MgVO3 in Cmcm, orthorhombic was studied in HSE, where its volume equals 13.8 Å^3/atom. In the lab, MgVO3 (Cmmm) shows a volume of 13.88 Å³/atom (diffraction). Within r²SCAN, ZrRh36Sn23 in R3 is found to have a heat of formation of -0.36 eV atom⁻¹. Within r²SCAN, BiMnVO5 in P-1 is found to have a mass per unit volume of 5.86 g/cm³, a decomposition energy ΔE_d (compound minus competing phases) of -7 meV atom⁻¹ and an E_coh of 5.15 eV atom⁻¹. Within r²SCAN, strontium zinc niobate in P-3m1, trigonal is found to have a mass per unit volume of 5.62 g/cm³, a decomposition energy ΔE_d (compound minus competing phases) of -6 meV atom⁻¹ and an E_coh of 6.00 eV atom⁻¹. In the lab, Sr3ZnNb2O9 (P-3m1) shows a density of 5.667 g/cm³ (1:2 ordered hexagonal perovskite, theoretical density from lattice parameters). Li2Pb2S3 in C2/m, monoclinic was studied in r²SCAN+rVV10, where its shear modulus G equals 20 GPa and its Young's modulus (Y) equals 50 GPa. Within r²SCAN+rVV10, the (10-10) surface of WC-type HfS in P-6m2 is found to have a surface energy σ of 2.00 J m⁻². Sc2GaTe in Cmcm, orthorhombic was studied in r²SCAN, where its bulk modulus B equals 68 GPa. Within r²SCAN+rVV10, silver metaniobate in C2/m, monoclinic is found to have a volume of 13.8 Å^3/atom. In the lab, AgNbO3 (Pbcm) shows a volume of 12.15 Å³/atom (292 K, diffraction).